Simulation summary

Compound; Symmetry; System; experimental value; Method; Computed E_gap [eV]
yttrium oxyselenide (Y2O2Se); I4/mmm; -; -; HSE06@PBE; 3.15
ordered Al0.5Ga0.5As; P3m1; (11-20) facet, 8.0 Å film; -; HSE06@PBE; 2.06
TiO2; P3121; (10-11) surface, 7.8 Å film; bulk TiO2 (anatase, I41/amd): band gap = 3.2 eV; LDA+U; 3.74
aluminium antimonide (AlSb); F-43m; (110) facet, 13.1 Å film; bulk AlSb (F-43m): band gap = 1.6 eV (300 K); PBE; 0.75